crystal, space group, case, method, remark, result, measured
K2HfWO6, Fm-3m, -, LAK, -, mean atomic volume 13 A^3/atom, -
Ga₅N₂P₃, Imm2, -, DFT (PBEsol), -, lowest zone-center optical phonon frequency (negative if imaginary) 81.97 1/cm, -
Pd₅Rh, P4/mmm, -1% equibiaxial strain in (100), r²SCAN+D3(BJ)-ATM, -, mean atomic volume 14 A^3/atom, -
As₂GePb, I-42d, -, HSE06 hybrid DFT, -, mean atomic volume 26 A^3/atom, -
BrClF₄HfK₂, Cm, -, vdW-DF3-opt1, doubtful, directionally averaged hole effective mass (harmonic mean) 3.397 m_0, -
HfPd₂Si, P6₃/mmc, in the HfPd₂Al lattice, HISS, -, "near-Fermi-level density of states (DOS, window half-width ≈ 0.2 eV) 0.452 states/eV per atom", -
LaRu2GeP, I4mm, -, SevenNet-0 (machine-learned potential), -, compression modulus 116 GPa, -
Fe₇Pt₂, P-31m, -, DFT (PBEsol), "doubtful: the cells may be in different spin or electronic states, so their differences needn't come from the stated change; without LO-TO splitting", top zone-centre optical mode 269 1/cm, -
ZnHgSe2, Cm, -, r2SCAN meta-GGA, -, directionally averaged hole effective mass (harmonic mean) 0.111 m_0; highest Gamma-point phonon wavenumber of the calculated cell 212.1 1/cm, -
Sn7Ge, Cm, -, HSE06 hybrid DFT, -, mean atomic volume 34 A^3/atom, -
AsAuSi, R3m, uniaxially strained by +1.5% along [11-20], PET-OMAD-S (machine-learned potential), -, E(ε) − E(0) 1.199 meV per atom; uniaxial tensile stress (negative in compression) 1.127 GPa, -
NiIn2, Fm-3m, -, DFT (PBEsol), without LO-TO splitting, top zone-centre optical mode 182 1/cm, -
CdF₂H₂MgO₂, Pm, -, r2SCAN meta-GGA, -, mean atomic volume 10 A^3/atom, -
P₂SiZn, P-4m2, -, HSE06 hybrid DFT, -, mass per unit volume 3.389 g/cm3; mean nearest-neighbour distance 2.297 Å; Si–neighbour distance averaged over the 4 closest atoms 2.280 Å, P2SiZn (I-42d): density 3.39 g/cm³ (X-ray)
CdMgP₄Si₂, I-4, +2.4% equibiaxial strain in (001), r2SCAN meta-GGA, without LO-TO splitting, top zone-centre optical mode 474 1/cm, -
Ba₄SSe₃, Cmmm, "+2.4% (100) biaxial strain, out-of-plane dimension fixed", r²SCAN+SOC, -, E(ε) − E(0) 11.47 meV per atom; mean in-plane stress (negative in compression) 2.027 GPa, -
thortveitite-type O₇Si₂Y₂, -, "+1.5% (100) biaxial strain, out-of-plane dimension fixed", M05-2X, -, calculated energy band gap 9.5 eV, -
BiCa₂Cd₂K₄Sb₃, Fmm2, -, HSE06 hybrid DFT, -, calculated energy band gap 1.1 eV, -
AuGeAs, R3m, -, r2SCAN meta-GGA, -, "lowest zone-center optical phonon frequency (negative if imaginary) 72.38 1/cm; orientationally averaged electronic relative permittivity ε_r,∞ 11.82; mean long-wavelength refractive index 3.438", -
epsilon-Au₃In, -, -1.5% equibiaxial strain in (001), r2SCAN meta-GGA, -, length of lattice vector a 4.622 Å; cell length b 5.931 Å; lattice parameter c 5.322 Å; mass per unit volume 16.07 g/cm3; mean nearest-neighbour distance 2.887 Å; smallest first-neighbour distance of indium 2.883 Å, "Au3In (Pmmn): a = 4.746, b = 5.864, c = 5.168 Å (X-ray diffraction, on the paper's own axes)"
ZrIn2Al, I4/mmm, -, TPSS, -, mean atomic volume 20 A^3/atom, -
AsFO, Pna2₁, uniaxially strained by +1% along [001], rVV10, doubtful: it relaxed to a cell whose proportions differ from the given one's by over 8%, lowest zone-center optical phonon frequency (negative if imaginary) 55.11 1/cm, -
AgAl₃As₂Te₂, P-4m2, -1.6% equibiaxial strain in (100), PBEsol+D3(BJ), -, mean atomic volume 25 A^3/atom, -
Pb6CdTe7, I4/mmm, -, DFT (PBEsol), -, C13 7.85 GPa; C33 122.4 GPa; C44 13.71 GPa; Poisson's ratio (Voigt–Reuss–Hill average) 0.260; longitudinal sound velocity v_l (polycrystalline) 3.110 km s⁻¹; polycrystalline transverse sound velocity 1.770 km s⁻¹, -